CrRhGe (space group No. 189) / r2SCAN meta-GGA / volume 14.8 Å³ per atom
BiGaO4 (space group I41md), no spin / r²SCAN+U+rVV10 / volume 11.7 Å³ per atom
Ca7Pd8GaTe8O48 (space group P1) / r2SCAN meta-GGA / volume 12.6 Å³ per atom
Nd₂MgNi₂ (space group No. 127) / r2SCAN meta-GGA / volume 21.7 Å³ per atom
Sr₂Al₂O₅ (space group No. 46) / HSE06 hybrid DFT / volume 12.4 Å³ per atom
Sr₃Pd₂P₃ (space group No. 63) / r2SCAN meta-GGA / volume 22.7 Å³ per atom
TiV2N (space group P4/nmm) / r2SCAN meta-GGA / volume 11.7 Å³ per atom
BiScO3 (space group C2/c) / r²SCAN+rVV10 / volume 13.6 Å³ per atom; vs experiment: BiScO3 (C2): volume 13.73 Å³/atom (diffraction)
CaY₂Te₄ (space group No. 10) / r²SCANh / volume 34.9 Å³ per atom
SrPd₂Zn₉ (space group No. 141) / r2SCAN meta-GGA / volume 16.2 Å³ per atom
C6H8N4S (space group P21/c) / r²SCAN+rVV10 / volume 9.8 Å³ per atom
Sr24V15SbO64 (space group R3m) / r2SCAN meta-GGA / volume 14.2 Å³ per atom
CuAl7Ru8O32 (space group P-1) / r2SCAN meta-GGA / volume 9.8 Å³ per atom
Mg₁₅CdZn₁₆S₃₂ (space group No. 119) / r²SCANh / volume 21.2 Å³ per atom
Sm₂Se₂S (space group No. 63) / r²SCAN+rVV10 / volume 25.9 Å³ per atom
InGa₁₁Al₄P₁₆ (space group No. 121) / r²SCANh / volume 20.6 Å³ per atom
NaAuTe (space group No. 194) / HSEsol / volume 25.9 Å³ per atom; vs experiment: volume 25.54 Å³/atom (diffraction)
BeHfTe (space group No. 129) / r2SCAN meta-GGA / volume 22.4 Å³ per atom
Pd₅Se₄ (space group No. 87) / r2SCAN meta-GGA / volume 18.6 Å³ per atom
MgCd₂ZnTe₄ (space group No. 82) / r²SCAN+rVV10 / volume 32.5 Å³ per atom
LuGa(BO₃)₂ (space group No. 148) / r²SCAN+rVV10 / volume 9.8 Å³ per atom
ZnMnO₃ (space group No. 148) / r²SCAN+U / volume 9.8 Å³ per atom
Td-TaIrTe₄ / r²SCAN+rVV10 / volume 26.7 Å³ per atom
LaGeBO5 (space group P31) / r²SCAN+rVV10 / volume 12.1 Å³ per atom; vs experiment: volume 12.23 Å³/atom (diffraction)